Simulation summary

Compound  Symmetry  Case  lab value  Functional  Remark  Result
scheelite-type CaMoO4  I41/a  -  thermal conductivity = 0.04 W/(cm K) (scheelite, single crystal), thermal conductivity = 3.95 W/(m K) (in the basal plane, 295 K, quoted from Flournoy and Brixner 1965), thermal conductivity = 3.82 W/(m K) (along c, 295 K, quoted from Flournoy and Brixner 1965)  r2SCAN meta-GGA  -  orientation-averaged phonon thermal conductivity at 300 K 3.417 W/(m·K); phonon thermal conductivity perpendicular to the c-axis at 300 K 3.515 W/(m·K); c-axis component of the lattice thermal conductivity tensor at 300 K 3.222 W/(m·K); mean κ_lat of the monoisotopic crystal at T = 300 K 3.453 W/(m·K)
InAl2BN4  P-42m  under uniaxial strain of +2.4% in the [001] direction  -  PET-OMAD-S (machine-learned potential)  -  orientation-averaged phonon thermal conductivity at 300 K 44.98 W/(m·K); phonon thermal conductivity perpendicular to the c-axis at 300 K 46.30 W/(m·K); c-axis component of the lattice thermal conductivity tensor at 300 K 42.35 W/(m·K); mean κ_lat of the monoisotopic crystal at T = 300 K 45.37 W/(m·K)
MgCd2S3  P-3m1  -1.5% biaxial strain in the (0001) plane  -  PET-OMAD-S (machine-learned potential)  -  orientation-averaged phonon thermal conductivity at 300 K 2.161 W/(m·K); phonon thermal conductivity perpendicular to the c-axis at 300 K 2.229 W/(m·K); c-axis component of the lattice thermal conductivity tensor at 300 K 2.025 W/(m·K); mean κ_lat of the monoisotopic crystal at T = 300 K 2.171 W/(m·K)
trigonal LiNbO3  -  -  thermal conductivity = 4.6 W/(m K), thermal conductivity = 4.5 W/(m K) (single crystal, in the basal plane, 300 K), thermal conductivity = 4.4 W/(m K) (single crystal, along c, 300 K)  PET-OMAD-S (machine-learned potential)  -  orientation-averaged phonon thermal conductivity at 300 K 4.238 W/(m·K); phonon thermal conductivity perpendicular to the c-axis at 300 K 3.673 W/(m·K); c-axis component of the lattice thermal conductivity tensor at 300 K 5.369 W/(m·K); mean κ_lat of the monoisotopic crystal at T = 300 K 4.246 W/(m·K)
ordered Sc0.2Al0.8N  I-4m2  under uniaxial strain of -1.5% in the [100] direction  -  PET-MAD-S 1.6+D3(BJ) (machine-learned potential)  -  orientation-averaged phonon thermal conductivity at 300 K 110.0 W/(m·K); phonon thermal conductivity perpendicular to the c-axis at 300 K 141.4 W/(m·K); mean κ_lat of the monoisotopic crystal at T = 300 K 110.1 W/(m·K)
TaMnCoAl  F-43m  pressurized to 1.5 GPa  -  PET-OMat-S+D3(BJ) (machine-learned potential)  -  orientation-averaged phonon thermal conductivity at 300 K 30.72 W/(m·K); mean κ_lat of the monoisotopic crystal at T = 300 K 30.72 W/(m·K)
ordered AlP0.5As0.25Sb0.25  Amm2  +1.5% (001) biaxial strain  -  PET-OMat-S+D3(BJ) (machine-learned potential)  -  orientation-averaged phonon thermal conductivity at 300 K 30.71 W/(m·K); mean κ_lat of the monoisotopic crystal at T = 300 K 31.18 W/(m·K)
tetragonal PbTiO3  P4mm  +2% (110) biaxial strain  unstrained PbTiO3 (P4mm): thermal conductivity = 2 W/(m K) (single crystal)  GGA-PBEsol  doubtful  orientation-averaged phonon thermal conductivity at 300 K 4.351 W/(m·K); mean κ_lat of the monoisotopic crystal at T = 300 K 4.359 W/(m·K)
SnSi5C6  P3m1  -1.6% (0001) biaxial strain  -  PET-OMat-S+D3(BJ) (machine-learned potential)  -  orientation-averaged phonon thermal conductivity at 300 K 162.6 W/(m·K); phonon thermal conductivity perpendicular to the c-axis at 300 K 208.4 W/(m·K); c-axis component of the lattice thermal conductivity tensor at 300 K 70.79 W/(m·K); mean κ_lat of the monoisotopic crystal at T = 300 K 200.6 W/(m·K)
alpha-GeTe  R3m  -0.8% (10-10) biaxial strain  unstrained GeTe (R3m): thermal conductivity = 2.04 W/(m K) (lattice part), thermal conductivity = 7 W/(m K) (300 K)  PET-OMAD-S (machine-learned potential)  -  orientation-averaged phonon thermal conductivity at 300 K 5.751 W/(m·K); phonon thermal conductivity perpendicular to the c-axis at 300 K 5.854 W/(m·K); c-axis component of the lattice thermal conductivity tensor at 300 K 5.546 W/(m·K); mean κ_lat of the monoisotopic crystal at T = 300 K 5.891 W/(m·K)
anatase-type ZrO2  I41/amd  -1.2% biaxial strain in the (110) plane  unstrained ZrO2 (cubic fluorite, Fm-3m): thermal conductivity = 2.09 W/(m K); unstrained ZrO2 (phase not stated): thermal conductivity = 2 W/(m K) (typical value), thermal conductivity = 2 W/(m K) (ceramic, stabilised)  PET-OMat-S (machine-learned potential)  -  orientation-averaged phonon thermal conductivity at 300 K 13.40 W/(m·K); phonon thermal conductivity perpendicular to the c-axis at 300 K 16.07 W/(m·K); c-axis component of the lattice thermal conductivity tensor at 300 K 8.063 W/(m·K); mean κ_lat of the monoisotopic crystal at T = 300 K 13.53 W/(m·K)
ordered Ga0.8Al0.2N  I-4m2  pressurized to 8 GPa  -  PET-OMat-S+D3(BJ) (machine-learned potential)  -  orientation-averaged phonon thermal conductivity at 300 K 139.6 W/(m·K); phonon thermal conductivity perpendicular to the c-axis at 300 K 159.3 W/(m·K); mean κ_lat of the monoisotopic crystal at T = 300 K 158.3 W/(m·K)
ordered Mg0.8Zn0.2O  Immm  -  -  r2SCAN meta-GGA  -  orientation-averaged phonon thermal conductivity at 300 K 21.05 W/(m·K); mean κ_lat of the monoisotopic crystal at T = 300 K 21.91 W/(m·K)
InGa3O6  R-3  -  -  PET-MAD-S 1.6 (machine-learned potential)  -  orientation-averaged phonon thermal conductivity at 300 K 5.593 W/(m·K); phonon thermal conductivity perpendicular to the c-axis at 300 K 5.782 W/(m·K); c-axis component of the lattice thermal conductivity tensor at 300 K 5.216 W/(m·K); mean κ_lat of the monoisotopic crystal at T = 300 K 5.606 W/(m·K)
clinosafflorite (CoAs2)  -  -  thermal conductivity = 11.7 W/(m K) (polycrystal, 300 K, total thermal conductivity)  PET-OMat-S (machine-learned potential)  -  orientation-averaged phonon thermal conductivity at 300 K 18.96 W/(m·K); mean κ_lat of the monoisotopic crystal at T = 300 K 18.96 W/(m·K)
MgTe  Pmmn  -  -  PET-OMat-S (machine-learned potential)  -  orientation-averaged phonon thermal conductivity at 300 K 3.014 W/(m·K); mean κ_lat of the monoisotopic crystal at T = 300 K 3.085 W/(m·K)
2H-GaAs  -  -  GaAs (F-43m): thermal conductivity = 0.46 W/(cm K) (high resistivity), thermal conductivity = 0.455 W/(cm K), or 45.5 W/(m K) (300 K, lattice part); GaAs (zincblende, F-43m): thermal conductivity = 0.45 W/(cm K)  PET-OMAD-S (machine-learned potential)  -  orientation-averaged phonon thermal conductivity at 300 K 27.82 W/(m·K); phonon thermal conductivity perpendicular to the c-axis at 300 K 28.17 W/(m·K); c-axis component of the lattice thermal conductivity tensor at 300 K 27.13 W/(m·K); mean κ_lat of the monoisotopic crystal at T = 300 K 28.26 W/(m·K)
BeSnP2  I-42d  -  -  PET-OMAD-S (machine-learned potential)  -  orientation-averaged phonon thermal conductivity at 300 K 28.67 W/(m·K); phonon thermal conductivity perpendicular to the c-axis at 300 K 29.97 W/(m·K); c-axis component of the lattice thermal conductivity tensor at 300 K 26.06 W/(m·K); mean κ_lat of the monoisotopic crystal at T = 300 K 32.51 W/(m·K)
MgZnO2  Cmmm  at 3 GPa  -  GGA-PBEsol  -  orientation-averaged phonon thermal conductivity at 300 K 24.61 W/(m·K); mean κ_lat of the monoisotopic crystal at T = 300 K 26.13 W/(m·K)
Mg5ZnO6  P4/mmm  +3% (001) biaxial strain  -  PET-MAD-S 1.6 (machine-learned potential)  -  orientation-averaged phonon thermal conductivity at 300 K 11.65 W/(m·K); phonon thermal conductivity perpendicular to the c-axis at 300 K 12.18 W/(m·K); c-axis component of the lattice thermal conductivity tensor at 300 K 10.59 W/(m·K); mean κ_lat of the monoisotopic crystal at T = 300 K 11.91 W/(m·K)
GaSiCN  P3m1  -  -  PET-OMat-S (machine-learned potential)  -  orientation-averaged phonon thermal conductivity at 300 K 165.2 W/(m·K); phonon thermal conductivity perpendicular to the c-axis at 300 K 178.2 W/(m·K); c-axis component of the lattice thermal conductivity tensor at 300 K 139.2 W/(m·K); mean κ_lat of the monoisotopic crystal at T = 300 K 179.3 W/(m·K)
BeZn3Se4  P-43m  -  -  GGA-PBEsol  -  orientation-averaged phonon thermal conductivity at 300 K 16.51 W/(m·K); mean κ_lat of the monoisotopic crystal at T = 300 K 17.76 W/(m·K)
ordered Mg0.75Zn0.25S  Cmmm  -  -  r2SCAN meta-GGA  -  orientation-averaged phonon thermal conductivity at 300 K 3.138 W/(m·K); mean κ_lat of the monoisotopic crystal at T = 300 K 3.167 W/(m·K)
BaMg2Sb2  P-3m1  -  -  r2SCAN meta-GGA  -  orientation-averaged phonon thermal conductivity at 300 K 7.076 W/(m·K); phonon thermal conductivity perpendicular to the c-axis at 300 K 7.281 W/(m·K); c-axis component of the lattice thermal conductivity tensor at 300 K 6.667 W/(m·K); mean κ_lat of the monoisotopic crystal at T = 300 K 7.220 W/(m·K)
Li2PbSe2  P-3m1  -  -  r2SCAN meta-GGA  -  orientation-averaged phonon thermal conductivity at 300 K 1.798 W/(m·K); phonon thermal conductivity perpendicular to the c-axis at 300 K 1.722 W/(m·K); c-axis component of the lattice thermal conductivity tensor at 300 K 1.950 W/(m·K); mean κ_lat of the monoisotopic crystal at T = 300 K 1.811 W/(m·K)
BeZn4Se5  I-4  -  -  GGA-PBEsol  doubtful  orientation-averaged phonon thermal conductivity at 300 K 13.49 W/(m·K); c-axis component of the lattice thermal conductivity tensor at 300 K 13.49 W/(m·K); mean κ_lat of the monoisotopic crystal at T = 300 K 14.12 W/(m·K)
Al3NPAs  Imm2  under uniaxial strain of -0.5% in the [010] direction  -  PET-OMat-S (machine-learned potential)  -  orientation-averaged phonon thermal conductivity at 300 K 21.75 W/(m·K); mean κ_lat of the monoisotopic crystal at T = 300 K 21.75 W/(m·K)
rutile MgF2  P42/mnm  applied [001]–[110] shear of +3%  unstrained MgF2 (P42/mnm): thermal conductivity = 14.7 W/(m K) (ceramic, 300 K, hot pressed), thermal conductivity = 21 W/(m K) (single crystal, in the basal plane), thermal conductivity = 30 W/(m K) (single crystal, along c)  PET-MAD-S 1.6 (machine-learned potential)  -  orientation-averaged phonon thermal conductivity at 300 K 21.60 W/(m·K); phonon thermal conductivity perpendicular to the c-axis at 300 K 17.92 W/(m·K); c-axis component of the lattice thermal conductivity tensor at 300 K 28.95 W/(m·K); mean κ_lat of the monoisotopic crystal at T = 300 K 21.93 W/(m·K)
AlGaN2  P3m1  1 + 1 superlattice  -  r2SCAN meta-GGA  -  orientation-averaged phonon thermal conductivity at 300 K 188.4 W/(m·K); phonon thermal conductivity perpendicular to the c-axis at 300 K 214.0 W/(m·K); c-axis component of the lattice thermal conductivity tensor at 300 K 137.4 W/(m·K); mean κ_lat of the monoisotopic crystal at T = 300 K 202.2 W/(m·K)
CaZn2As2  P-3m1  -2% (0001) biaxial strain  -  PET-OMAD-S (machine-learned potential)  -  orientation-averaged phonon thermal conductivity at 300 K 4.426 W/(m·K); phonon thermal conductivity perpendicular to the c-axis at 300 K 4.918 W/(m·K); c-axis component of the lattice thermal conductivity tensor at 300 K 3.444 W/(m·K); mean κ_lat of the monoisotopic crystal at T = 300 K 4.470 W/(m·K)
CdAl4As4S  R3m  -0.75% (0001) biaxial strain  -  PET-MAD-S 1.6 (machine-learned potential)  -  orientation-averaged phonon thermal conductivity at 300 K 20.42 W/(m·K); phonon thermal conductivity perpendicular to the c-axis at 300 K 26.38 W/(m·K); mean κ_lat of the monoisotopic crystal at T = 300 K 20.72 W/(m·K)
ordered ZnS0.25Se0.75  P-43m  -  -  PET-OMAD-S (machine-learned potential)  -  orientation-averaged phonon thermal conductivity at 300 K 15.60 W/(m·K); mean κ_lat of the monoisotopic crystal at T = 300 K 16.21 W/(m·K)